According to r2SCAN, TlC2O2 (C2/m) has a ρ_calc of 5.21 g cm⁻³, an energy relative to competing phases of 281 meV per atom and an energy of cohesion of 5.26 eV per atom.

According to r2SCAN, ZnSr2TeO6 (C2/m) has a static k value of 16.9. As measured, it has a static permittivity of 14.1 (powder).

At the r2SCAN+rVV10 level, lithium aluminum chloride (LiAlCl4) (I-4) (gap: HSE06, wavelength: 589, thickness: 500) shows a calculated Kane energy E_P of the lowest direct interband transition of 7.79 eV.

According to r2SCAN, Na2YbHgAs2 (Pmc21) has a calculated band gap of 0.00 eV.

At the the Bethe-Salpeter equation (on r2SCAN's bands) level, cesium lithium thallium chloride (Cs2LiTl2Cl5) (I-4m2) shows a lowest singlet exciton binding energy from the Bethe–Salpeter equation of 0.819 eV, a total oscillator strength of the lowest bright exciton of 2.37 per nm³, a f_osc (first bright exciton, optimal polarization) of 3.6 per nm³ and a ΔE_ST of 295.6 meV.

According to r2SCAN, potassium copper selenide (KCu8Se8) (Cmmm) has a ρ_calc of 5.29 g cm⁻³, an energy of cohesion of 3.36 eV per atom and a density of states at the Fermi level of 0.63 per eV per atom.

According to HSE06, LaBr3(ClO2)2 (P2/m) has a calculated E_g^dir of 1.57 eV.

At the r2SCAN+rVV10 level, Cs2CuPdI5 (Pmm2) shows an electron effective mass for density of states calculations of 0.32 m_0, a m*_e along the lightest axis of 0.27 m_0, a m*_e along the heaviest axis of 0.43 m_0, a CB to CB+1 separation ΔE at the CBM k-point of 3.28 eV, a valence-band DOS effective mass of 2.43 m_0 and a lowest hole effective mass in any crystal direction of 1.01 m_0.

According to HSE06, TiK2OF4 (P4mm) has a calculated band gap of 5.91 eV.

At the an independent-particle absorption spectrum (r2SCAN, shifted to HSE06's gap) level, potassium tin iodide (K2SnI4) (C2/m) (gap: HSE06, wavelength: 589, thickness: 500) shows a calculated optical absorption edge minus bandgap of 0.01 eV, a RI at 589 nm of 2.06 and a 589 nm birefringence of 0.108.

According to r2SCAN+rVV10, cesium lutetium cadmium selenide (CsLuCdSe3) (Cmcm) has a ρ_calc of 6.02 g cm⁻³ and an energy of cohesion of 4.02 eV per atom.

According to r2SCAN, ZnIn3 intermetallic (R-3m) has a magnetic moment per atom of 0.00 μB per atom.

According to r2SCAN+rVV10, Sn3P2O8 (P21/c) has a magnetic moment per atom of 0.00 μB per atom.

At the DD-r2SCANH with spin-orbit coupling level, potassium magnesium tin iodide (K2MgSnI6) (P312) shows a DD-r²SCANH direct–fundamental gap difference E_g,dir − E_g of 0.00 eV.

At the PBEsol with the coupling to phonons level, 1T-Ta2CS2 shows a Sommerfeld coefficient of 4.11 mJ/(mol K²).

At the linear response in PBEsol level, CrB-type YSi (Cmcm) shows an electron-phonon coupling constant of 0.24.